Simulation summary

## Na2LiInP2 (space group Ibam)
DFT-HSE06 results
mean atomic volume: 21.2 Å³/atom

## monoclinic zinc tungstate
r2SCAN+rVV10 results
mean atomic volume: 10.8 Å³/atom
experiment: volume 11.03 Å³/atom (diffraction)

## K3SrNb4O12 (space group Im-3m)
DFT-r2SCAN results
mean atomic volume: 12.8 Å³/atom

## La4SnTe3 (space group Cmmm)
DFT-r2SCAN results
mean atomic volume: 34.9 Å³/atom

## perovskite CaMoO3
r2SCAN+U+rVV10 results
mean atomic volume: 11.9 Å³/atom
experiment: volume 11.84 Å³/atom (diffraction)

## Be2Ge2Sb3P (space group C2)
DFT-r2SCAN results
mean atomic volume: 23.2 Å³/atom

## MnMoN2 (space group Pbcm)
DFT-r2SCAN results
mean atomic volume: 10.1 Å³/atom

## wallisite (TlPbCuAs2S5)
DFT-HSE06 results
mean atomic volume: 25.1 Å³/atom

## Ba2HfO4 (space group I4/mmm)
DFT-r2SCAN results
mean atomic volume: 16.7 Å³/atom

## zircon lutetium orthovanadate
DFT-HSE06 results
mean atomic volume: 12.8 Å³/atom
experiment: volume 12.80 Å³/atom (298 K, diffraction)

## Ba2Cd2As3 (space group C2/m)
r2SCAN+rVV10 results
mean atomic volume: 28.6 Å³/atom
experiment: volume 28.50 Å³/atom (170 K, diffraction)

## Nd2Ni2Ga (space group Immm)
DFT-r2SCAN results
mean atomic volume: 19.6 Å³/atom